Computed values

Compound, Symmetry, Method, Remark, Result, expt.
D03 triiron aluminide, -, DFT (r2SCAN), -, largest atomic moment 2.64 μB; magnetisation 1.79 T; size of the spin polarisation at Fermi level 70 %; lead of parallel spins over the best other order 121 meV per magnetic atom, "ordered moment = 2.14 μB (ordered bcc, for Fe, Fe site with eight Fe neighbours), saturation magnetisation = 1.1 T (293 K)"
La2Sb3Te, P4mm, DFT (r2SCAN), -, largest atomic moment 0.26 μB; magnetisation 0.00 T; size of the spin polarisation at Fermi level 0.0 %; lead of parallel spins over the best other order -12 meV per magnetic atom, -
GeNbS4, Amm2, DFT (r2SCAN), -, largest atomic moment 0.45 μB; magnetisation 0.00 T; size of the spin polarisation at Fermi level 0.0 %; lead of parallel spins over the best other order -4 meV per magnetic atom, -
Ba2K, P63/mmc, DFT (r2SCAN), -, largest atomic moment 0.17 μB; magnetisation 0.01 T; size of the spin polarisation at Fermi level 22 %; lead of parallel spins over the best other order 156.5 meV per magnetic atom, -
Heusler AlTiCo2, Fm-3m, DFT (r2SCAN), -, largest atomic moment 1.11 μB; magnetisation 0.00 T; size of the spin polarisation at Fermi level 0.0 %; lead of parallel spins over the best other order -23 meV per magnetic atom, "ordered moment = 0.35 μB (for Co), saturation moment per atom = 0.185 μB (L2_1 Heusler)"
FeBiO4, Cmmm, DFT (r2SCAN), -, largest atomic moment 3.86 μB; magnetisation 0.00 T; lead of parallel spins over the best other order -101 meV per magnetic atom, -
IrMgK3H6, R-3m, DFT (r2SCAN), -, largest atomic moment 0.08 μB; magnetisation 0.08 T; size of the spin polarisation at Fermi level 30 %, -
CrVB4, R3m, DFT (r2SCAN), -, largest atomic moment 0.73 μB; magnetisation 0.00 T; size of the spin polarisation at Fermi level 0.0 %; lead of parallel spins over the best other order -22 meV per magnetic atom, -
VNaSb2, P-6m2, r²SCAN+rVV10, -, largest atomic moment 1.31 μB; magnetisation 0.03 T; size of the spin polarisation at Fermi level 5 %; lead of parallel spins over the best other order -37 meV per magnetic atom, -
InBa3N, C2/m, DFT (r2SCAN), -, largest atomic moment 0.54 μB; magnetisation 0.00 T; size of the spin polarisation at Fermi level 0.0 %; lead of parallel spins over the best other order -109 meV per magnetic atom, -
Mn2NaSbSe, I4mm, DFT (r2SCAN), -, largest atomic moment 4.05 μB; magnetisation 0.00 T; lead of parallel spins over the best other order -390 meV per magnetic atom, -
CuPd2Fe, I4/mmm, DFT-PBE, -, largest atomic moment 3.24 μB; magnetisation 0.80 T; size of the spin polarisation at Fermi level 45 %; lead of parallel spins over the best other order 54 meV per magnetic atom, -
Zr2HIBr5, Cm, optB86b-vdW, -, largest atomic moment 0.13 μB, -
cubic OsBaO3, -, DFT (r2SCAN), -, largest atomic moment 0.85 μB; magnetisation 0.00 T; size of the spin polarisation at Fermi level 0.0 %; lead of parallel spins over the best other order -5 meV per magnetic atom, -
CrSiTe3, R-3, r²SCAN+rVV10, -, largest atomic moment 3.20 μB; magnetisation 0.25 T; lead of parallel spins over the best other order 1 meV per magnetic atom, "ordered moment = 2.8 μB (rhombohedral van der Waals layered, single crystal, for Cr, 2 K, isothermal magnetization), saturation moment per atom = 0.56 μB (single crystal, 2 K, vibrating sample magnetometry)"
MnNiPo2O6, R3, r²SCAN+U, -, largest atomic moment 4.11 μB; magnetisation 0.26 T; lead of parallel spins over the best other order -41 meV per magnetic atom, -
YAl, Cmcm, DFT (r2SCAN), -, largest atomic moment 0.15 μB; magnetisation 0.09 T; size of the spin polarisation at Fermi level 21 %; lead of parallel spins over the best other order 4 meV per magnetic atom, -
CuCoTi2, P4/mmm, DFT (r2SCAN), -, largest atomic moment 1.54 μB; magnetisation 0.01 T; size of the spin polarisation at Fermi level 34 %; lead of parallel spins over the best other order 37 meV per magnetic atom, -
Sn2MnF6, Fmm2, r²SCAN+rVV10, -, largest atomic moment 4.37 μB; magnetisation 0.00 T; lead of parallel spins over the best other order -9 meV per magnetic atom, -
Nb6PtAl, Pm-3, DFT (r2SCAN), the magnetic order is undecided, largest atomic moment 0.07 μB; magnetisation 0.07 T; size of the spin polarisation at Fermi level 20 %; lead of parallel spins over the best other order 1 meV per magnetic atom, -
GaFe3N, R-3m, DFT (r2SCAN), -, largest atomic moment 2.22 μB; magnetisation 0.00 T; size of the spin polarisation at Fermi level 0.0 %; lead of parallel spins over the best other order -14 meV per magnetic atom, -
IrO2, I4/m, DFT (r2SCAN), -, largest atomic moment 0.27 μB; magnetisation 0.00 T; size of the spin polarisation at Fermi level 0.0 %; lead of parallel spins over the best other order -6 meV per magnetic atom, -
FeCsO2, I-42d, DFT (r2SCAN), -, largest atomic moment 3.48 μB; magnetisation 0.00 T; lead of parallel spins over the best other order -488 meV per magnetic atom, "FeCsO2 (Pbca): ordered moment = 3.9 μB (for Fe, neutron powder diffraction)"
TiP (titanium monophosphide), P-6m2, DFT (r2SCAN), -, largest atomic moment 0.56 μB; magnetisation 0.31 T; size of the spin polarisation at Fermi level 10 %; lead of parallel spins over the best other order 68.7 meV per magnetic atom, -
Fe3GaC, R-3m, DFT (r2SCAN), -, largest atomic moment 2.29 μB; magnetisation 0.00 T; size of the spin polarisation at Fermi level 0.0 %; lead of parallel spins over the best other order -117 meV per magnetic atom, -
ZnPd2Mn, I4/mmm, DFT (r2SCAN), -, largest atomic moment 4.10 μB; magnetisation 0.00 T; size of the spin polarisation at Fermi level 0.0 %; lead of parallel spins over the best other order -65 meV per magnetic atom, -
CoLiAs, P-62m, DFT (r2SCAN), -, largest atomic moment 1.00 μB; magnetisation 0.00 T; size of the spin polarisation at Fermi level 0.0 %; lead of parallel spins over the best other order -14 meV per magnetic atom, -
CuCrS2 (copper chromium disulfide), R3m, r²SCAN+rVV10, -, largest atomic moment 2.73 μB; magnetisation 0.00 T; lead of parallel spins over the best other order -4 meV per magnetic atom, "ordered moment = 2.37 μB (for Cr, by neutron diffraction)"
ULiF6, R-3, r²SCAN+U, the magnetic order is undecided, largest atomic moment 0.88 μB; magnetisation 0.10 T; lead of parallel spins over the best other order 0.0 meV per magnetic atom, -
ZrZnTe, P4/nmm, r²SCAN+rVV10, the magnetic order is undecided, largest atomic moment 0.17 μB; magnetisation 0.07 T; size of the spin polarisation at Fermi level 13 %; lead of parallel spins over the best other order 2 meV per magnetic atom, -
CsTiI3, I4/mcm, r²SCAN+rVV10, -, largest atomic moment 1.67 μB; magnetisation 0.00 T; lead of parallel spins over the best other order -178.7 meV per magnetic atom, -
CrPSe3, C2/m, r²SCAN+rVV10, -, largest atomic moment 3.10 μB; magnetisation 0.34 T; size of the spin polarisation at Fermi level 40 %; lead of parallel spins over the best other order 6 meV per magnetic atom, -